Calculated properties

## Ca6In2O (Fm-3m), +2% biaxial strain in the (110) plane
r²SCAN results
DOS within ~0.2 eV of EF: 0.990 states/eV per atom
strain energy per atom: 5.250 meV per atom
average in-plane stress (tensile positive): 1.517 GPa

## F6Hg3S2Si (P-3m1)
GLLB-SC results
theoretical E_gap: 5.33 eV

## MnFe2Si (Fm-3m)
BEEF-vdW results
theoretical E_gap: 0.00 eV

## Ba2CdN2 (I4/mmm), +0.5% uniaxial strain along [110]
r²SCAN results
unit-cell edge length a: 4.190 Å
c-axis lattice parameter: 13.78 Å
mass density: 5.700 g cm⁻³
mean NN distance: 2.276 Å
shortest Ba–X distance (X in the first shell): 2.605 Å
longest Ba bond length in the first coordination shell: 2.605 Å

## Cd4PbTe5 (R3m)
r²SCAN results
formation energy: -0.49 eV per atom

## MoSe6W2 (P-6m2), -0.75% biaxial strain in the (0001) plane
PET-MAD-S 1.6+D3(BJ) (machine-learned potential) results
strain energy per atom: 1.551 meV per atom
average in-plane stress (tensile positive): -1.588 GPa

## MnTe (F-43m)
LDA results
remark: not the ground state
volume per atom: 27.6 Å3/atom
experiment: MnTe (P63/mmc): volume 25.70 Å³/atom (300 K, diffraction)

## Ni3V2Zn (P4/mmm)
PET-OMat-S (machine-learned potential) results
c44: 108.6 GPa
maximum zone-centre vibrational frequency of the computational cell: 292.1 cm⁻¹
νH: 0.304
longitudinal acoustic velocity (polycrystalline average): 5.889 km s⁻¹
S-wave velocity of the polycrystalline material: 3.123 km s⁻¹
θD^el: 454.9 K

## SSr4Te3 (Pm-3m), +1% uniaxial strain along [001]
LDA results
theoretical minimum vertical band gap: 1.598 eV

## CsCu2Rb3Sn2 (Pm), -0.5% biaxial strain in the (010) plane
PBEsol results
longest Sn bond length in the first coordination shell: 2.497 Å
(010) out-of-plane strain: 0.263 %

## CsRb2Au3Sb2 (R-3m)
r²SCAN results
volume per atom: 34.6 Å3/atom

## potassium acid fluoride (R-3m)
LDA results
θD^el: 191.1 K

## Al3As2B3P4 (P3m1)
PBEsol results
remark: without LO-TO splitting
highest optical phonon frequency at Γ: 741 cm⁻¹

## Al4SSeSi2 (P1)
LDA results
remark: doubtful: it includes the strain energy of another functional's geometry
ΔE relative to the I-4 configuration: 41.95 meV per atom

## AlCaIrTi (F-43m)
r²SCAN results
νH: 0.330
longitudinal acoustic velocity (polycrystalline average): 5.114 km s⁻¹
S-wave velocity of the polycrystalline material: 2.574 km s⁻¹
θD^el: 335.5 K

## Al3As3In4P4 (R3m)
r²SCAN results
theoretical minimum vertical band gap: 1.256 eV

## CaPbSn2O6 (Pmm2)
PBEsol results
average electron effective mass: 0.26 m_0

## CoNiRuTa (Pmmm)
AM05 results
volume per atom: 12.6 Å3/atom

## PbBiSe2F (P4/nmm)
r²SCAN results
theoretical minimum vertical band gap: 1.085 eV

## Ag8Ni (I4/mmm)
r²SCAN results
volume per atom: 16.5 Å3/atom

## B20-type manganese monogermanide
PBEsol results
unit-cell edge length a: 4.680 Å
mass density: 8.264 g cm⁻³
mean NN distance: 2.385 Å
shortest Ge–X distance (X in the first shell): 2.385 Å
longest Ge bond length in the first coordination shell: 2.897 Å
experiment: a = 4.797 Å (cubic B20 (FeSi type), single crystal X-ray diffraction)

## Ca2Lu2O5 (P4/mmm)
HISS+SOC results
remark: doubtful: the cell is unstable against strain in DFT
c11: 161.5 GPa
c12: 175.5 GPa
c13: 67.54 GPa
c33: 153.2 GPa
c44: 17.62 GPa

## MoP2 (Pa-3)
optB86b-vdW results
remark: doubtful: it includes the strain energy of another functional's geometry
relative energy E_rel (reference: Cmc21 structure): 793.1 meV per atom

## Ir2Sn (Pnma)
PBEsol results
formation energy: 0.03 eV per atom

## Cl4GaHg (P-1), at 4 GPa
HSE06+D3 results
longest Ga bond length in the first coordination shell: 2.222 Å
volume change: -20.56 %

## Ca3GeSe4 (P4/mmm)
PBEsol results
volume per atom: 24.5 Å3/atom

## Cu2Hg2S3Te (Cm)
PBEsol results
formation energy: -0.13 eV per atom

## Ga3B3As4Bi2 (P3m1)
r²SCAN results
DOS within ~0.4 eV of EF: 0.205 states/eV per atom

## MgSiS3 (C2/c)
SevenNet-l3i5 (machine-learned potential) results
formation energy: -0.90 eV per atom

## Cs2CrBr6 (Fm-3m)
r²SCAN+SOC results
theoretical E_gap: 0.00 eV

## Ge4N8SiSn (Pm), +5.4% shear strain between [100] and [010]
r²SCAN results
mean NN distance: 1.817 Å
shortest Sn–X distance (X in the first shell): 1.946 Å
longest Sn bond length in the first coordination shell: 2.014 Å

## AlCa5Pb4 (P4/mmm), at 1 GPa
LDA results
DOS within ~0.2 eV of EF: 0.363 states/eV per atom